Simulation summary

formula	space group	system	method	remark	result	experiment
Ti2Nb3CN4	Immm, #71	(010) plane strained biaxially by +2.4%	DFT (PBEsol)	doubtful	strain energy per atom 23.37 meV per atom	-
NbW3Si8	Cmmm	-1% uniaxial strain along [010]	MACE-MPA-0 (machine-learned potential)	-	strain energy per atom 2.477 meV per atom; uniaxial stress (tension positive) -5.797 GPa	-
BiAsSeTe2	R3m, #160	-	optB88-vdW	doubtful: the gap is so narrow that the bands may be inverted	hole effective mass (harmonic mean over directions) 0.153 m₀	-
ordered Sn0.5Ge0.25Si0.25	R3m, #160	-2% axial strain in the [0001] direction	DFT-LDA	doubtful	average Fermi velocity 4.420 10⁵ m/s	-
Na4CdTl3	P-4m2, #115	-3% (100) biaxial strain, out-of-plane dimension fixed	revPBE	-	N(E) within ~0.2 eV of E_F 0.275 states/eV per atom; strain energy per atom 7.378 meV per atom; mean biaxial stress (tension positive) -1.530 GPa	-
RbKLa2Te4	C2/m, #12	-	rev-vdW-DF2	-	computed minimum direct band gap 1.774 eV	-
Ta4Nb2N3	C2/m, #12	-	DFT-LDA	-	N(E) within ~0.2 eV of E_F 0.366 states/eV per atom	-
beta-MoSi2	P6222, #180	-	TPSS	doubtful: the gap is so narrow that the bands may be crossed or inverted	computed minimum direct band gap 0.586 eV	-
ordered Mg0.5Hg0.5Se	R3m, #160	(0001) plane strained biaxially by +0.8%	DFT-LDA	doubtful: the gap is so narrow that the bands may be crossed or inverted	computed E_g 0.0 eV	-
Ti2NbN3	Immm	-1% biaxial strain in the (100) plane	DFT (PBE)	-	N(E) within ~0.2 eV of E_F 0.420 states/eV per atom; strain energy per atom 3.809 meV per atom; mean biaxial stress (tension positive) -5.845 GPa	-
ordered WS0.5Se1.5	P2/m, #10	(001) plane strained biaxially by +1%	HSE06@PBE	-	computed E_g 1.2 eV	-
C15 ZrV2	Fd-3m, #227	(001) plane strained biaxially by -1.2%	DFT (PBEsol)	-	N(E) within ~0.2 eV of E_F 1.844 states/eV per atom; strain energy per atom 1.356 meV per atom; mean biaxial stress (tension positive) -1.019 GPa	-
LuSc3Ga2Al2O12	R3, #146	uniaxial strain ∥ [0001]: +2.4%, transverse dimensions constant	DFT (PBE)	-	mean distance to the closest neighbouring atom 1.966 Å; minimum distance from Al to its nearest neighbors 1.882 Å; longest Al–X distance (X = first-shell neighbor) 2.045 Å	-
orthorhombic TiNiSi	Pnma	-1.5% biaxial strain in the (100) plane	DFT-LDA	-	N(E) within ~0.4 eV of E_F 0.543 states/eV per atom	-
CdTiO3	Imma	-	DFT-LDA	-	computed E_g 1.9 eV	CdTiO3 (phase not stated): band gap = 2.8 eV
rock-salt SnTe	Fm-3m	-	rev-vdW-DF2	-	atomic volume 34 Å^3/atom	volume = 31.55 Å³/atom (diffraction)